DFT results

- rock-salt PbSe (Fm-3m), +1.6% biaxial strain in the (001) plane, other dimensions held: r2SCAN meta-GGA calculated energy band gap 0.76 eV; vs experiment: unstrained PbSe (Fm-3m): band gap = 0.27 eV (powder, diffuse reflectance)
- Ti3S4Te2 (P-3m1): r2SCAN meta-GGA (remark: doubtful: it includes the strain energy of another functional's geometry) E_form -1.23 eV/atom
- CuPt-ordered InAlP2 (#160), +2.25% axial strain along [11-20] at fixed cross-section: DFT (PBE) calculated minimum direct band gap 1.253 eV; vs experiment: In0.5Al0.5P (zincblende random alloy, F-43m): smallest direct gap = 2.6 eV (film, low-temperature optical absorption)
- Li2NbTaO6 (#146): HSE06@PBE calculated minimum direct band gap 6.016 eV
- Hf3Zr2N5 (#166), at a pressure of 12 GPa: MS2 density of states within about 0.2 eV of the Fermi energy 0.309 states/eV per atom
- MoReS2Se2 (#160): PBE+D3(BJ) volume per atom 18.1 Å3/atom
- Zn4Hg2SeSTe4 (#5): r2SCAN meta-GGA D_calc 6.314 g/cm^3, average nearest-neighbor distance 2.561 Å, length of lattice vector a 6.079 Å, b lattice parameter 18.28 Å, unit-cell parameter c 6.078 Å, interaxial angle β in the conventional cell 90.54 deg
- ilmenite MgTiO3: r2SCAN meta-GGA calculated minimum direct band gap 4.220 eV; vs experiment: band gap = 3.7 eV (geikielite)
- Ta3Nb3C2N4 (#8), (001) biaxial strain, ε = -1%: PET-OMat-S (machine-learned potential) strain energy 4.028 meV/atom, mean in-plane stress σ∥ (positive = tensile) -5.934 GPa
- BeIBr (#46), (001) biaxial strain, ε = -2.4%: r2SCAN+D3(BJ) length of lattice vector a 5.620 Å, b lattice parameter 5.806 Å, unit-cell parameter c 11.11 Å, D_calc 3.955 g/cm^3, average nearest-neighbor distance 2.259 Å, minimum first-shell distance around I 2.408 Å
- Al2O2Se (I4/mmm): DFT-LDA lowest zone-center optical phonon frequency (negative if imaginary) -94.95 cm^-1
- HfZrTiN3 (P3m1): AM05 (remark: doubtful: it includes the strain energy of another functional's geometry) E_form -2.03 eV/atom
- CeNi4Sn (Cmmm): optB86b-vdW (remark: doubtful) density of states within about 0.2 eV of the Fermi energy 1.472 states/eV per atom
- AlTaO4 (#115): HSE06@PBE calculated energy band gap 4.97 eV
- TaWS3Se (#156): rev-vdW-DF2 D_calc 7.756 g/cm^3, average nearest-neighbor distance 2.467 Å, length of lattice vector a 3.279 Å, unit-cell parameter c 12.42 Å, mean Ta-site bond distance (CN = 6) 2.467 Å
- Tl9Sb2AsS9 (#156), (11-20) biaxial strain, ε = +3%: DFT (PBE) volume per atom 31.4 Å3/atom
- CrTi3HfN5 (#107): PET-OMat-S (machine-learned potential) elastic constant C44 102.6 GPa, Hill-averaged Poisson ratio 0.268, longitudinal sound speed in the polycrystalline material 7.679 km s⁻¹, isotropic aggregate VS 4.326 km s⁻¹, Debye temperature from elastic wave velocities 665.1 K
- MgCdPb2O4 (#107): rVV10 (remark: doubtful: the gap is so narrow that the bands may be inverted) CBM effective mass 0.31 m0
- BaSrHfTiO6 (#47), (100) biaxial strain, ε = +2%: DFT (PBEsol) hole effective mass mh* harmonically averaged over directions 1.334 m0, strain energy 11.90 meV/atom, mean in-plane stress σ∥ (positive = tensile) 6.973 GPa
- SiSn (#187): GFN1-xTB (tight binding) volume per atom 27.4 Å3/atom
- Cu2InScO4 (#164): PBE+U+D3(BJ) CBM effective mass 0.40 m0
- Ti2SiGe (P-6m2), -1.6% biaxial strain in the (0001) plane: DFT (PBEsol) length of lattice vector a 3.420 Å, unit-cell parameter c 6.587 Å, D_calc 4.888 g/cm^3, average nearest-neighbor distance 2.559 Å, minimum first-shell distance around Ti 2.547 Å, maximum first-shell Ti–neighbour separation r_max 2.595 Å
- GeSi6C (#6), +2.4% uniaxial deformation along [010]: DFT (PBEsol) volume per atom 17.7 Å3/atom
- KLiTaNbO6 (#146): SCAN volume per atom 12.5 Å3/atom